We ran r2SCAN meta-GGA on HfTa$_{2}$Fe$_{3}$ [No. 123] and found that its transverse sound velocity v$_{t}$ of the polycrystalline aggregate is 2.546 km s⁻¹ and its θ$_{D}$ from the mean sound velocity is 345.2 K.

When CGe$_{13}$Si$_{2}$ [No. 156] (under biaxial strain of +2% in the (0001) plane) is calculated with r2SCAN meta-GGA, the average DOS within approximately ±0.4 eV of the Fermi level is 0.062 states/eV per atom, the E$_{strained}$ − E$_{unstrained}$ is 9.544 meV per atom and the average in-plane stress (tensile positive) is 3.613 GPa.

We ran r2SCAN meta-GGA on Ga2CrTeO8 [Cmmm] (-1.2% biaxial strain in the (001) plane) (remark: doubtful: two programs disagree under PBEsol) and found that its E$_{strained}$ − E$_{unstrained}$ is 3.964 meV per atom.

We ran PBEsol+SOC on FeCo3Cd4 [P4/mmm] and found that its average DOS within approximately ±0.2 eV of the Fermi level is 1.600 states/eV per atom, its largest local magnetic moment (spin contribution) is 2.593 μB and its largest orbital moment magnitude on any atom is 0.118 μB.

When Al3BNP3 [Cm] (-2% biaxial strain in the (010) plane) is calculated with HSE06 hybrid DFT, the theoretical energy band gap is 1.09 eV.

When lithium barium orthosilicate [No. 121] is calculated with r2SCAN+rVV10 (remark: doubtful), the m$_{h}$* (harmonic average over directions) is 1.221 m_0.

When Hf$_{6}$VSb$_{2}$ [No. 189] (under +1.8% shear between [1$\bar{1}$00] and [0001]) is calculated with r2SCAN meta-GGA, the mean nearest-neighbour distance is 2.816 Å, the shortest V nearest-neighbour distance is 2.612 Å and the longest V bond length in the first coordination shell is 2.640 Å.

We ran PET-OMat-S (machine-learned potential) on Pb$_{8}$Si$_{7}$C [No. 160] and found that its G$_{VRH}$ is 15.50 GPa, its Young's modulus E in the Hill approximation is 41.59 GPa, its single-crystal elastic constant C11 is 65.06 GPa, its single-crystal elastic constant C12 is 27.61 GPa, its single-crystal elastic constant C13 is 34.50 GPa and its single-crystal elastic constant C33 is 72.99 GPa.

We ran r2SCAN meta-GGA on BaAg$_{2}$Pd [No. 63] (under biaxial strain of -1.6% in the (100) plane) and found that its longest Pd bond length in the first coordination shell is 3.320 Å and its out-of-plane strain normal to (100) is 1.234 %.

When cubic Mn$_{3}$Ga [No. 225] is calculated with SevenNet-l3i5 (machine-learned potential), the mean atomic volume is 12.0 A^3/atom.

When Cr$_{6}$InSi [No. 200] is calculated with DFT (PBEsol), the mean atomic volume is 12.3 A^3/atom.

We ran r2SCAN meta-GGA on Cr$_{7}$Ge [No. 200] (under biaxial strain of +1% in the (111) plane) (remark: doubtful) and found that its mean nearest-neighbour distance is 2.307 Å and its shortest Cr nearest-neighbour distance is 2.234 Å.

When MgTiNi$_{4}$ [No. 216] is calculated with SevenNet-l3i5 (machine-learned potential) (remark: without LO-TO splitting), the highest optical phonon frequency at Γ is 350 cm^-1.

We ran r2SCAN+rVV10 on Ta4Rh4As3P [Pm] and found that its theoretical energy band gap is 0.00 eV.

When Hf$_{3}$ZrIn$_{2}$C$_{2}$ [No. 164] is calculated with PET-OMAD-S (machine-learned potential), the mean atomic volume is 17.4 A^3/atom.

As measured, unstrained CdGeAs2 (chalcopyrite, I-42d) has a band gap of 0.55 eV. When chalcopyrite cadmium germanium arsenide (under biaxial strain of -0.75% in the (110) plane) is calculated with HSE06 hybrid DFT, the theoretical energy band gap is 0.57 eV.

When W$_{17}$O$_{47}$ [No. 10] is calculated with r2SCAN meta-GGA (remark: doubtful: it includes the strain energy of another functional's geometry), the formation enthalpy is -2.31 eV per atom.

We ran PBEsol+SOC on YPo [No. 194] (remark: doubtful) and found that its Fermi velocity averaged over the Fermi surface is 3.831 10⁵ m/s.

We ran DFT (PBEsol) on Ta$_{4}$CrW$_{3}$N$_{4}$ [No. 107] (under biaxial strain of +1.5% in the (001) plane) and found that its average DOS within approximately ±0.4 eV of the Fermi level is 0.316 states/eV per atom, its E$_{strained}$ − E$_{unstrained}$ is 11.45 meV per atom and its average in-plane stress (tensile positive) is 10.07 GPa.

When unstrained ZrS3 (P21/m) is measured, the hole mass is 0.49 m_e (along a, nano-ARPES). We ran DFT-LDA on zirconium trisulfide [No. 63] (uniaxially strained by +1.5% along [001], zero transverse strain) and found that its m$_{h}$* (harmonic average over directions) is 2.428 m_0.

We ran SCAN on Zr$_{2}$Ta$_{2}$NbRu [No. 12] (remark: doubtful: it includes the strain energy of another functional's geometry) and found that its formation enthalpy is -0.30 eV per atom.

When Co$_{5}$PdCu$_{2}$ [No. 160] is calculated with r2SCAN meta-GGA, the ρ is 9.458 g/cc, the mean nearest-neighbour distance is 2.487 Å, the a-axis length is 2.545 Å, the lattice parameter c is 49.59 Å and the mean distance d$_{avg}$ of the 12 nearest atoms from the Cu site is 2.554 Å.

We ran PET-MAD-S 1.6 (machine-learned potential) on Al$_{3}$Sb$_{2}$As [No. 63] (-2.4% strain applied along the [001] axis) and found that its mean atomic volume is 21.5 A^3/atom.

We ran r2SCAN meta-GGA on YHg$_{2}$Ga$_{2}$ [No. 139] (lattice fixed to that of YZn$_{2}$Ga$_{2}$) and found that its mean nearest-neighbour distance is 2.626 Å and its mean distance d$_{avg}$ of the 5 nearest atoms from the Hg site is 2.500 Å.